Calculations on CaLa4Si3O13 (P-3) with hybrid DFT (HSE06) yield a theoretical minimum direct band gap of 6.43 eV.
With DFT (r2SCAN), we obtain for the (1 5 1) surface plane of tantalum nickel boride TaNiB2 (Cmcm) a work function Φ of 4.50 eV.
Calculations on Sr3SiO5 (tristrontium silicate) (P4/ncc) with an estimate of Ce³⁺'s light (r²SCAN+U ΔSCF and a learned potential's force constants, scaled to measurement) yield an estimated Ce³⁺ 5d→4f emission energy of 2.68 eV.
Experiment gives As2Te3 (C2/m) a cohesive energy of 2.64 eV per atom (heats of formation). Experiment gives As2Te3 (monoclinic, C2/m) a density of 6 g/cm³ (single crystal, 293 K). With r²SCAN+rVV10, we obtain for As2Te3 (arsenic telluride) (R-3c) (no spin) a theoretical density of 6.01 g cm⁻³ and a cohesive energy of 2.71 eV per atom.